1. cubic BaPdGa in P213, No. 198: r2SCAN meta-GGA G-modulus 10 GPa, Young's modulus 27 GPa
2. orthorhombic LiMg2GaSe4 in Pmn21, No. 31: r2SCAN+rVV10 G-modulus 17 GPa, Young's modulus 46 GPa
3. orthorhombic Ca5Al2Sb6 in Pbam, No. 55: r2SCAN+rVV10 G-modulus 28 GPa, Young's modulus 69 GPa [observed: shear modulus 24.8 GPa (polycrystal, 300 K, ultrasonic sound velocities)]
4. Ti4CuO2 in Cmcm: r2SCAN meta-GGA G-modulus 96 GPa, Young's modulus 247 GPa
5. cubic Pd3PtIn4 in Im-3m, No. 229: r2SCAN meta-GGA G-modulus 32 GPa, Young's modulus 90 GPa
6. rhombohedral sodium metathioborate in R-3c, No. 167: r2SCAN meta-GGA G-modulus 7 GPa, Young's modulus 18 GPa
7. tetragonal Ta4GeB in P4/mcc, No. 124: r2SCAN meta-GGA G-modulus 148 GPa, Young's modulus 365 GPa
8. trigonal K2AgRhCl6 in P-3m1, No. 164: r2SCAN+rVV10 G-modulus 5 GPa, Young's modulus 13 GPa
9. orthorhombic Sc4TaN5 in Immm, No. 71: r2SCAN meta-GGA G-modulus 184 GPa, Young's modulus 440 GPa
10. BiSc3Te2 in P-3m1: r2SCAN+rVV10 G-modulus 36 GPa, Young's modulus 92 GPa
11. rhombohedral Ca3SnTe4 in R-3m, No. 166: r2SCAN+rVV10 G-modulus 27 GPa, Young's modulus 66 GPa
12. tetragonal Ag3SnTe4 in I-42m, No. 121: r2SCAN+rVV10 G-modulus 9 GPa, Young's modulus 25 GPa
13. stannite copper cadmium germanium selenide: r2SCAN+rVV10 G-modulus 24 GPa, Young's modulus 65 GPa
14. triclinic AgNiF6 in P-1, No. 2: r2SCAN meta-GGA G-modulus 19 GPa, Young's modulus 50 GPa
15. La2WN3 in Immm: r2SCAN meta-GGA G-modulus 83 GPa, Young's modulus 211 GPa
16. rhombohedral ZnAl10O16 in R3m, No. 160: r2SCAN+rVV10 G-modulus 115 GPa, Young's modulus 293 GPa
17. orthorhombic Ba4In2Te2Se5 in Imm2, No. 44: r2SCAN meta-GGA G-modulus 11 GPa, Young's modulus 28 GPa
18. tetragonal La4Nb3VO16 in P-4, No. 81: r2SCAN+rVV10 G-modulus 27 GPa, Young's modulus 77 GPa
19. monoclinic Cu2InS3 in Cc, No. 9: r2SCAN meta-GGA G-modulus 25 GPa, Young's modulus 68 GPa
20. rhombohedral Y5Sb4S in R-3m, No. 166: r2SCAN meta-GGA G-modulus 43 GPa, Young's modulus 106 GPa
21. monoclinic AgIn2AsTe2 in Cc, No. 9: r2SCAN+rVV10 G-modulus 17 GPa, Young's modulus 46 GPa
22. tetragonal Hf2CoIn in P4/mmm, No. 123: GGA-PBEsol G-modulus 36 GPa, Young's modulus 99 GPa
23. triclinic Zr2MoO6 in P-1, No. 2: r2SCAN+U G-modulus 107 GPa, Young's modulus 279 GPa
24. orthorhombic MgSc2O4 in Imma, No. 74: r2SCAN+rVV10 G-modulus 66 GPa, Young's modulus 174 GPa